Simulation summary

When Al2AsIn3P4 [No. 44] is calculated with GGA-PBEsol, the volume per atom is 23.8 Å³/atom.

We ran r²SCAN on Zr4FeNiBi2 intermetallic [No. 6] and found that its volume per atom is 20.9 Å³/atom.

When magnesium metagermanate ilmenite (R-3 chemical order, 25% hetero-pairs) is calculated with GGA-PBEsol, the volume per atom is 9.8 Å³/atom. Experiment gives MgGeO3 (R-3) a volume of 9.67 Å³/atom (diffraction).

We ran CHGNet 0.3.0 (machine-learned potential) on Cu2CdSnTe4 [I-42m] (+1% uniaxial strain along [110]) and found that its volume per atom is 31.2 Å³/atom.

We ran SevenNet-0 (machine-learned potential) on Co6Fe3Al2In [Immm] (-1.5% uniaxial strain along [100]) and found that its volume per atom is 12.1 Å³/atom.

We ran GGA-PBEsol on Al2Ga3N3Sb2 [No. 8] and found that its volume per atom is 17.3 Å³/atom.

When Mo4Mn5CrNi2 [C2/m] is calculated with SOGGA, the volume per atom is 11.9 Å³/atom.

When Zr2Fe8SiGe3 [Amm2] (spins alternating (100) planes) is calculated with GGA-PBEsol, the volume per atom is 12.8 Å³/atom.

We ran r²SCAN on C4Hf2MoSi [No. 156] and found that its volume per atom is 13.7 Å³/atom.

We ran GGA-PBEsol on LaSH [P-6m2] and found that its volume per atom is 17.6 Å³/atom.

When lanthanum platinum oxide (La4PtO8) [No. 65] (P = 6 GPa) is calculated with PET-OMat-S (machine-learned potential), the volume per atom is 14.0 Å³/atom.

When Ni7Mg intermetallic [No. 225] (under biaxial strain of -1% in the (001) plane) is calculated with GGA-PBEsol, the volume per atom is 10.8 Å³/atom.

When Mg7Se5Te2 [No. 160] (under uniaxial strain of -1% in the [11-20] direction) is calculated with PET-OMat-S (machine-learned potential), the volume per atom is 28.9 Å³/atom.

When Al2NP [No. 160] (P = 6 GPa) is calculated with HSE, the volume per atom is 14.3 Å³/atom.

We ran SG4 on P4Se3TeY8 [No. 44] (P = 1 GPa) and found that its volume per atom is 23.0 Å³/atom.

When grumiplucite (Bi2HgS4) is calculated with GGA-PBEsol, the volume per atom is 24.8 Å³/atom. As measured, it has a volume of 25.32 Å³/atom (diffraction).

When PuSi2 (plutonium disilicide) [No. 141] is calculated with r²SCAN (remark: not the ground state; doubtful: the cell isn't fully relaxed), the volume per atom is 18.8 Å³/atom. In the lab, it shows a volume of 17.99 Å³/atom (diffraction).

We ran r²SCAN on Ga6AsBi5 [C222] and found that its volume per atom is 30.3 Å³/atom.

We ran PET-OMat-S (machine-learned potential) on titanium nickel silicide (TiNiSi3) [No. 65] and found that its volume per atom is 14.3 Å³/atom.

We ran r²SCAN on magnesium cadmium zinc oxide (MgCdZn4O6) [No. 143] (under biaxial strain of +3% in the (0001) plane) and found that its volume per atom is 12.8 Å³/atom.

We ran optPBE-vdW on Ni2AuCuIn8 intermetallic [No. 89] and found that its volume per atom is 20.8 Å³/atom.

We ran r²SCAN on W4Pd intermetallic [No. 69] and found that its volume per atom is 15.7 Å³/atom.

We ran HSE on ZnTe (zinc telluride) [No. 181] (under biaxial strain of -2.4% in the (11-20) plane) and found that its volume per atom is 25.4 Å³/atom. Measurements on unstrained ZnTe (F-43m) find a volume of 28.22 Å³/atom (diffraction).

When palladium lead phosphide (Pd7PbP2) [No. 139] (under biaxial strain of +2.4% in the (001) plane) is calculated with PET-OMat-S (machine-learned potential), the volume per atom is 16.6 Å³/atom.

We ran r²SCAN on cesium potassium palladium selenide (CsKPdSe2) [No. 44] and found that its volume per atom is 30.4 Å³/atom.

We ran SevenNet-0 (machine-learned potential) on Br2ClCs2Hg2I3 [No. 6] (remark: doubtful: it relaxed to a cell whose proportions differ from the given one's by over 8%) and found that its volume per atom is 50.0 Å³/atom.

When Nb3Ga4 [Immm] is calculated with PET-MAD-S 1.6 (machine-learned potential), the volume per atom is 16.4 Å³/atom.

We ran GGA-PBEsol on InGa2P2Sb [Imm2] and found that its volume per atom is 24.3 Å³/atom.

We ran vdW-DF2 on PbSe (lead monoselenide) [No. 139] and found that its volume per atom is 36.1 Å³/atom. In the lab, PbSe (Fm-3m) shows a volume of 28.71 Å³/atom (diffraction).

We ran r²SCAN on BeHgCdS3 [Imm2] and found that its volume per atom is 21.5 Å³/atom.

We ran GGA-PBEsol on Pu2Ir [P-62m] and found that its volume per atom is 22.2 Å³/atom.

We ran MS2 on L12 TaRh3 [Pm-3m] and found that its volume per atom is 14.3 Å³/atom. When it is measured, the volume is 14.38 Å³/atom (diffraction).